Crystal & Space group & Theory & Volume [Å³ per atom] & experiment \\
\hline
YBO3 & P-1 & r2SCAN & 11 & YBO3 (Cmcm): volume = 10.89 Å³/atom (diffraction) \\
InAg$_{2}$Ba$_{3}$ & P4/mmm & r2SCAN & 36 & - \\
HfRb$_{2}$I$_{2}$Cl$_{4}$ & I4/mmm & r2SCAN+rVV10 & 33 & - \\
Ra2Fe2O5 & P4/mmm & r2SCAN+U & 15 & - \\